Calculated properties

[HSE06] Li2PdH4 (I4/mmm), (101) surface, 7.4 Å film: calculated lowest direct band-gap energy E_dir = 3.409 eV
[PBE0@PBE] alpha-AlLiO2 (R-3m), (11-20) facet, 8.4 Å film: calculated lowest direct band-gap energy E_dir = 5.927 eV
[PBEsol] In3AsSb2 (I-4m2), (100) facet, 4.5 Å film: calculated lowest direct band-gap energy E_dir = 0.856 eV
[HSE06@PBE] cubic SrF2, (111) facet, 10.0 Å film: calculated lowest direct band-gap energy E_dir = 8.489 eV
[LDA] Ca2Si2As3Br3 (Cm), (010) surface, 8.2 Å film: calculated lowest direct band-gap energy E_dir = 1.116 eV
[HSE06@PBE] GaTe (R3m), 2D sheet, 1 layer: calculated lowest direct band-gap energy E_dir = 2.531 eV; vs experiment: GaTe (P63/mmc): smallest direct gap 1.45 eV (film, optical transmission)
[HSE06@PBE] ordered Sn0.5Si0.5O2 (Cmmm): calculated lowest direct band-gap energy E_dir = 3.661 eV
[HSEsol] ordered In0.5Ga0.5P (Pmn2_1): calculated lowest direct band-gap energy E_dir = 1.695 eV; vs experiment: In0.5Ga0.5P (alloy, F-43m): band gap 1.9 eV (295 K)
[PBE] ordered Ba0.5Sr0.5Si2 (C222_1), (110) facet, 13.3 Å film (remark: doubtful: the gap is so narrow that the bands may be crossed or inverted): calculated lowest direct band-gap energy E_dir = 0.184 eV
[r²SCAN] zinc-blende AlN, (110) facet, 7.8 Å film: calculated lowest direct band-gap energy E_dir = 3.301 eV; vs experiment: AlN (F-43m): smallest direct gap 5.93 eV (film, spectroscopic ellipsometry)
[r²SCAN] Al6AsP2Sb3 (Cm): calculated lowest direct band-gap energy E_dir = 0.857 eV
[r2SCAN+rVV10] ordered ZnS0.25Se0.5Te0.25 (P3m1), (11-20) facet, 10.0 Å film: calculated lowest direct band-gap energy E_dir = 2.154 eV
[HSE06@PBE] CaZn3O4 (Amm2), (010) surface, 11.8 Å film (remark: doubtful: the cells may differ in a second way, such as a distortion that only some of them made, so their differences needn't come from the stated change): calculated lowest direct band-gap energy E_dir = 3.070 eV
[PW91] InGaPAs (Pmn21), (100) surface, 8.3 Å film: calculated lowest direct band-gap energy E_dir = 1.230 eV
[HSE06] PtCs2Br6, (110)-oriented film, about 8 Å thick, with H for the outermost Br: calculated lowest direct band-gap energy E_dir = 3.701 eV
[PBEsol] Ga2InPAs2 (Imm2): calculated lowest direct band-gap energy E_dir = 0.282 eV
[HSE06@PBE] ordered Mg0.5Zn0.5O (Pmc2_1), (010) facet, 11.2 Å film: calculated lowest direct band-gap energy E_dir = 3.498 eV; vs experiment: Mg0.5Zn0.5O (alloy, P63mc): band gap 4.5 eV (film)
[PBEsol+D3(BJ)] SnSSe (C2/m), 2D sheet, 1 layer: calculated lowest direct band-gap energy E_dir = 1.033 eV
[HSE06] ordered Cd0.5Hg0.5Se (P3m1), (11-20) facet, 6.6 Å film: calculated lowest direct band-gap energy E_dir = 2.131 eV
[PBE] Nb2O5 (Pmmn), (010) facet, 12.9 Å film: calculated lowest direct band-gap energy E_dir = 2.223 eV; vs experiment: bulk Nb2O5 (orthorhombic, Pbam): band gap 3.5 eV
[PBEsol] α-quartz GeO2 (P3_121), (0001) facet, 9.5 Å film: calculated lowest direct band-gap energy E_dir = 3.607 eV; vs experiment: bulk GeO2 (hexagonal, quartz type, P3121): band gap 6.6 eV
[LDA] In2S3 (R-3), (11-20) facet, 9.7 Å film: calculated lowest direct band-gap energy E_dir = 1.137 eV; vs experiment: bulk In2S3 (β, tetragonal, spinel type, I41/amd): smallest direct gap 2.03 eV
[PBEsol] BaTe3 (P-42_1m), (100) facet, 15.8 Å film: calculated lowest direct band-gap energy E_dir = 0.965 eV
[r2SCAN+D3(BJ)] Sb2SSeTe (R3m), 2D sheet, 1 layer: calculated lowest direct band-gap energy E_dir = 1.196 eV